Calculated properties

formula, symmetry, system, experiment, method, remark, result
ordered Ta0.375Nb0.625N, No. 156, +1.5% biaxial strain in the (0001) plane, -, DFT-PBEsol, -, density of states N(E) averaged over approximately E_F ± 0.4 eV 0.116 states/eV per atom; strain-induced change in total energy 11.38 meV per atom; direction-averaged in-plane stress σ_ip (positive for tension) 11.25 GPa
AuCu5Sn6, No. 164, +1.5% uniaxial strain along [0001], -, optB86b-vdW, -, density of states N(E) averaged over approximately E_F ± 0.4 eV 0.332 states/eV per atom
CoAl, No. 166, no spin, -, DFT (LDA), -, density of states N(E) averaged over approximately E_F ± 0.4 eV 1.086 states/eV per atom
NbWV2O8, Cmm2, "+2.4% biaxial strain in the (100) plane, other dimensions held", -, DFT-PBEsol, -, density of states N(E) averaged over approximately E_F ± 0.4 eV 0.478 states/eV per atom; spin polarization ratio near the Fermi energy 26.63 %; max. atomic spin moment m_s 1.715 μ_B; strain-induced change in total energy 21.19 meV per atom; direction-averaged in-plane stress σ_ip (positive for tension) 10.85 GPa
Ti5NbN6, P-3m1, -, -, DFT-r2SCAN, -, density of states N(E) averaged over approximately E_F ± 0.4 eV 0.431 states/eV per atom
PdCo, No. 164, -, "PdCo (alloy, Fm-3m): ordered moment = 2 μB (for Co, neutron diffuse scattering)", PW91, not the ground state, density of states N(E) averaged over approximately E_F ± 0.4 eV 1.098 states/eV per atom; max. atomic spin moment m_s 1.838 μ_B
MnIrSi, Pnma, -, "ordered moment = 3.8 μB (for Mn, non-collinear cycloidal magnetic structure, neutron scattering)", DFT-PBEsol, -, density of states N(E) averaged over approximately E_F ± 0.4 eV 0.551 states/eV per atom; spin polarization ratio near the Fermi energy -17.67 %; max. atomic spin moment m_s 3.216 μ_B
In5GaBi6, No. 115, -, -, DFT-PBEsol, doubtful, density of states N(E) averaged over approximately E_F ± 0.4 eV 0.280 states/eV per atom
Mo2Si5C7, R3m, at 8 GPa, -, GFN1-xTB (tight binding), -, density of states N(E) averaged over approximately E_F ± 0.4 eV 0.382 states/eV per atom
Ba2LaCu3O7, No. 47, -1.5% biaxial strain in the (001) plane, -, DFT-r2SCAN, doubtful, density of states N(E) averaged over approximately E_F ± 0.4 eV 0.264 states/eV per atom; strain-induced change in total energy 6.007 meV per atom
YFe2, No. 194, +1.5% biaxial strain in the (0001) plane, "unstrained YFe2 (cubic, Fd-3m): ordered moment = 1.77 μB (for Fe, from net magnetization and neutron Y moment)", DFT-PBEsol, -, density of states N(E) averaged over approximately E_F ± 0.4 eV 1.059 states/eV per atom; spin polarization ratio near the Fermi energy -15.98 %; max. atomic spin moment m_s 1.774 μ_B; strain-induced change in total energy 3.865 meV per atom; direction-averaged in-plane stress σ_ip (positive for tension) 2.523 GPa
InB2P3, No. 63, -, -, PW91, doubtful, density of states N(E) averaged over approximately E_F ± 0.4 eV 0.267 states/eV per atom